Within r²SCAN+rVV10, alpha-PbO2-type germania is found to have an electrons' distance to the next band at their edge of 3.91 eV, a holes' least distance to the next band, among the states near their edge of 0.03 eV, a hole mass in the lightest direction of 0.89 mₑ, a hole mass in the heaviest direction of 13.03 mₑ, a distance from the holes' edge to the other spin's of 0.00 eV and a holes' distance to the next band at their edge of 0.15 eV. Within HSE06+D3, Ba2Sr2Cu2MgScO5TeSeF in Pmma, orthorhombic is found to have a magnetic moment of 0.00 μB/atom. ordered CaTe0.5S0.5 in P6_3/mmc, hexagonal was studied in r²SCAN+rVV10, where its formation energy equals -2.14 eV/atom. Within DFT (r2SCAN), barium tetrafluorobromate in I-4, tetragonal is found to have a magnetic moment of 0.00 μB/atom. A hydrogen interstitial (H_{i}) in Li2CdGeO4 in Pc, monoclinic was studied in the study of a defect in DD-RSH-CAM (with r²SCAN's lattice and size correction), where its interstitial hydrogen's donor level below the conduction-band bottom, by DD-RSH-CAM equals 0.70 eV, its defect's acceptor level by DD-RSH-CAM, above the valence-band top equals 5.57 eV, its defect's deepest level by DD-RSH-CAM, from the nearer band edge equals 0.70 eV and its formation energy of interstitial H⁺ at the valence-band top, from H2 gas, by DD-RSH-CAM equals -3.61 eV. SrO2 in C2/c was studied in hybrid DFT (HSE06), where its theoretical least direct gap equals 5.50 eV. AlMo3Si2(NH)2(OH)N6 in Cm, monoclinic (scheme: MBD-FI, parts: layers) was studied in HSE06+TS (on r²SCAN+D4's structures), where its exfoliation energy in HSE06+TS equals 131.7 meV/Å². Within r²SCAN+rVV10, NiTiF8 in Cmm2, orthorhombic (no spin) is found to have a formation energy of -2.61 eV/atom. Within DFT (r2SCAN), MgTe2O5 in P4_2/nbc, tetragonal is found to have a magnetic moment of 0.00 μB/atom. the Ti2ReGa5 (101) surface in P4/mmm, tetragonal was studied in DFT (r2SCAN), where its surface energy equals 1.45 J/m2. Within HSE06, as a correction to r²SCAN+rVV10, the (0001) surface of Cd7PdCl12F6 in P312 is found to have an ionisation energy by HSE06 of 8.70 eV and an electron affinity by HSE06 at the most stable face of 5.74 eV. the RbInO2 (001) surface in Pbca, orthorhombic (another cut) was studied in DFT (r2SCAN), where its surface energy equals 0.86 J/m2. Within DFT (r2SCAN), the (100) surface of Cd2Cr3IrSe8 in P4332 is found to have an adsorption energy of whole H2 in r2SCAN of -0.16 eV. Within r²SCAN+rVV10, the (001) surface of Ge2As2S6ClF in P-1 (remark: the crystal distorts in a learned potential) is found to have a semilocal electron affinity of 3.61 eV and a semilocal ionisation energy of 6.27 eV. LaBiOS2 in C2/m was studied in hybrid DFT (HSE06), where its theoretical band gap equals 1.29 eV. In the lab, LaBiOS2 (layered BiS2-type, P4/nmm) shows a band gap of 1.1 eV (ceramic, 300 K, ultraviolet photoemission). Zr9Au4C6 in R-3m, rhombohedral was studied in DFT (r2SCAN), where its volume equals 15.9 Å³/atom. A neutral copper vacancy (V_{Cu}) in RhCu7Al6 in P3m1, trigonal (Cu-rich) was studied in DFT (r2SCAN), where its formation energy equals 0.28 eV. Ru7Nb3O20 in Cmmm, orthorhombic was studied in DFT (r2SCAN), where its density equals 6.61 g/cm³, its energy above competing phases equals 30 meV/atom, its cohesive energy equals 5.73 eV/atom and its states at Fermi level equals 0.20 per eV per atom. CaHf2GeO7 in Cmcm, orthorhombic was studied in HSEsol, where its magnetic moment equals 0.00 μB/atom. Within r²SCAN+rVV10, CaHg3Cd3O6(OH)Cl in Cm, monoclinic is found to have a formation energy of -1.25 eV/atom. Ti12Si17As7 in Amm2, orthorhombic was studied in DFT (r2SCAN), where its shear modulus equals 107 GPa and its Young's modulus equals 253 GPa. Co2Ni8OsPt9 in I4/m, tetragonal was studied in DFT (r2SCAN), where its formation energy equals -0.07 eV/atom. A neutral oxygen vacancy (V_{O}) in Ag2BiO4 in P2/m, monoclinic was studied in DFT (r2SCAN), where its change of the net moment by a vacancy equals 0.00 μB. Within DFT (r2SCAN), ZnSeO3 in Pbca is found to have a volume of 13.5 Å³/atom. In experiments on it, the volume is 13.40 Å³/atom (diffraction).